How well do first-principles methods describe Y2In (P63/mmc)?

Lattice constant c
- calculated, r2SCAN meta-GGA: 6.776 Å
- calculated, DFT (PBEsol): 6.642 Å
- calculated, DFT (PBE): 6.753 Å
- experiment: 6.79 Å (diffraction)
- experiment: 6.765 Å (powder)

Volume
- calculated, r²SCAN+rVV10: 28.05 Å³/atom
- calculated, PET-MAD-S 1.6 (machine-learned potential): 28.21 Å³/atom
- calculated, DFT (PBE): 28.53 Å³/atom
- calculated, r²SCAN+SOC: 28.41 Å³/atom
- calculated, HSE06 hybrid DFT: 28.56 Å³/atom
- calculated, SevenNet-0 (machine-learned potential): 28.65 Å³/atom
- calculated, SevenNet-l3i5 (machine-learned potential): 28.65 Å³/atom
- calculated, revTPSS: 27.68 Å³/atom
- calculated, GAM: 29.21 Å³/atom
- calculated, vdW-DF-cx: 27.45 Å³/atom
- calculated, r2SCAN meta-GGA: 28.43 Å³/atom
- calculated, vdW-DF-C09: 27.25 Å³/atom
- calculated, PBE+rVV10L: 28.08 Å³/atom
- calculated, DFT (PBEsol): 27.22 Å³/atom
- experiment: 28.26 Å³/atom (diffraction)

Lattice constant a
- calculated, r2SCAN meta-GGA: 5.392 Å
- calculated, DFT (PBEsol): 5.318 Å
- calculated, DFT (PBE): 5.395 Å
- experiment: 5.37 Å (diffraction)